Calculated properties

Formula	Symmetry	Case	Theory	Result	measured
HfO8Si2Sn	C2, #5	-	SevenNet-0 (machine-learned potential)	bulk modulus 30 GPa	-
hafnium zirconium titanium oxide HfZr2TiO8	C222, #21	[010], [100] shear strain component = +3%	PET-OMat-S (machine-learned potential)	energy relative to the unstrained cell 1.183 meV/atom; shear stress 0.868 GPa	-
Mn-Ni-Cd-Ga compound Mn2Ni4CdGa	R-3m, #166	-	MACE-MPA-0 (machine-learned potential)	shear modulus (Hill average) 39.83 GPa; Young's modulus (Hill average) 108.9 GPa; elastic constant C11 247.0 GPa; elastic constant C12 98.02 GPa; elastic constant C13 84.01 GPa; elastic constant C33 212.4 GPa	-
GeO8Si2Sn	Pm, #6	-	MACE-MPA-0 (machine-learned potential)	shear modulus (Hill average) 140.2 GPa; Young's modulus (Hill average) 349.2 GPa	-
L10 CoPt	P4/mmm, #123	opposite spins on successive (110) layers	r2SCAN meta-GGA	density of states within about 0.4 eV of the Fermi level 1.988 states/eV per atom; largest spin moment on one atom 1.880 μB	CoPt (P4/mmm): ordered moment 1.7 μB (for Co, on a powder)
GeIr3PdSi3	Pm, #6	-	DFT (PBE)	density of states within about 0.2 eV of the Fermi level 0.239 states/eV per atom	-
In3Al2BN6	P3m1	-	LAK	volume 12.6 Å³ per atom	-
Sc-Ni-Sn compound Sc2Ni2Sn	P4/mbm, #127	-	DFT (PBE)	energy of formation -0.61 eV per atom	-